chalcopyrite copper aluminium diselenide (space group #122) by PBE => atomic volume 22 Å³/atom; vs experimental value: volume = 21.54 Å³/atom (diffraction)
tetragonal Pt$_{6}$GaAs (space group #123) by r²SCAN => atomic volume 15 Å³/atom